Ce-Sn compound CeSn<sub>3</sub> (Pm-3m)
functional: vdW-DF3-opt2
shear modulus of a randomly oriented polycrystal: 34.8 GPa
effective isotropic Young modulus Y: 87.9 GPa
effective isotropic Poisson ratio: 0.264
elastic stiffness coefficient c<sub>11</sub>: 93.1 GPa
elastic stiffness coefficient c<sub>12</sub>: 46.6 GPa
elastic stiffness coefficient c<sub>13</sub>: 46.6 GPa
experiment: Young's modulus 69 GPa (nanoindentation), C11 81 GPa

calcite CaCO3 (R-3c)
functional: rVV10
bulk elastic modulus: 83 GPa
experiment: bulk modulus 71 GPa (calcite)

corundum-type Mg4Ta2O9 (P-3c1)
functional: r²SCAN
ε(0): 11.9
experiment: static permittivity 11.5 (powder, microwave dielectric measurement)

CdP4 (P21/c)
functional: HSE06
computed bandgap: 1.02 eV
experiment: band gap 0.91 eV

caesium tetrachlorocuprate (Pnma)
functional: r2SCAN+rVV10
bulk elastic modulus: 17 GPa
experiment: bulk modulus 15 GPa

InAlP<sub>2</sub> (indium aluminum phosphide) (I-42d)
functional: vdW-DF-cx
volume per atom: 22.9 A^3/atom

Sc-Ga compound Sc<sub>5</sub>Ga<sub>3</sub> (P6<sub>3</sub>/mcm)
functional: BEEF-vdW
a-axis lattice constant: 8.124 Å
c lattice constant: 5.936 Å
experiment: a = 8.067, c = 6.036 Å (Si3Mn5 type)

thallium bismuth disulfide (R-3m), based on the r²SCAN-rVV10 crystal structure
functional: r2SCAN0
computed smallest valence-to-conduction band separation at the same k-point: 1.57 eV
experiment: band gap 0.4 eV

Ba<sub>2</sub>GdInSe<sub>5</sub> (barium gadolinium indium selenide) (Cmc2<sub>1</sub>)
functional: vdW-DF3-opt2
computed smallest valence-to-conduction band separation at the same k-point: 0.96 eV
experiment: band gap 2.24 eV (diffuse reflectance)

Au-In compound AuIn<sub>2</sub> (Fm-3m)
functional: optB88-vdW
volume per atom: 25.0 A^3/atom
experiment: volume 22.91 Å³/atom (diffraction)

alpha-manganese(II) molybdate (C2/m)
functional: optB86b-vdW
site-resolved spin magnetic moment of Mn: 3.91 μ_B

wolframite-type magnesium molybdate
functional: r2SCAN0
computed smallest valence-to-conduction band separation at the same k-point: 5.16 eV
experiment: MgMoO4 (C2/m): band gap 4.97 eV (single crystal, optical absorption edge)

CsGeB<sub>3</sub>O<sub>7</sub> (Pna2<sub>1</sub>)
functional: HSE06
formation enthalpy: -2.33 eV per atom

Li<sub>2</sub>In<sub>2</sub>GeSe<sub>6</sub> (Cc), based on the r²SCAN-rVV10 crystal structure
functional: r2SCAN0
computed smallest valence-to-conduction band separation at the same k-point: 3.05 eV
experiment: band gap 2.3 eV (powder)

dodecacalcium hepta-aluminate (I-4)
functional: HSE06
computed bandgap: 3.23 eV
experiment: Ca12Al14O33 (I-43d): band gap 7.0 eV (stoichiometric insulating C12A7, approximate)

LiNO3 (R-3c)
functional: vdW-DF2
formation enthalpy: -1.03 eV per atom
experiment: formation enthalpy -483.1 kJ/mol (298 K)

Cs<sub>5</sub>P<sub>5</sub>Se<sub>12</sub> (P-4)
functional: HSE06+D3
computed smallest valence-to-conduction band separation at the same k-point: 2.41 eV
experiment: optical gap 2.17 eV (approximate absorption edge)

LiNbO3-type lithium metatantalate, at the r2SCAN geometry
functional: G0W0@PBE
computed bandgap: 5.68 eV
experiment: band gap 4.8 eV (powder, UV-vis diffuse reflectance)

hexagonal lanthanum oxysulphide, at the r2SCAN geometry
functional: B3LYP
computed smallest valence-to-conduction band separation at the same k-point: 4.84 eV

thallous telluride (C2/c)
functional: rev-vdW-DF2
formation enthalpy: -0.28 eV per atom
experiment: formation enthalpy -80.3 kJ/mol (298 K)

Sr (Fm-3m)
functional: r²SCAN
net magnetic moment μ: 0.20 μB/atom

zinc(II) bromide (I4<sub>1</sub>/acd)
functional: PET-OMATPES (a learned potential that was trained on r2SCAN), at its own relaxed structure and not DFT's
formation enthalpy: -1.05 eV per atom
experiment: formation enthalpy -330 kJ/mol, or -1.14 eV/atom (tetragonal)

TlTaS<sub>3</sub> (thallium tantalum sulfide) (Pnma)
functional: r2SCANh
computed bandgap: 1.22 eV
experiment: band gap 0.78 eV (chain structure of edge-sharing double octahedra, powder, optical measurement)

γ-copper monobromide
functional: PET-MAD, harmonic, on a structure that the potential relaxed and DFT didn't
remark: without LO-TO splitting
highest-frequency Γ mode without LO–TO splitting: 136 cm-1
experiment: highest zone-centre phonon 138 cm⁻¹ (single crystal, 80 K, Raman)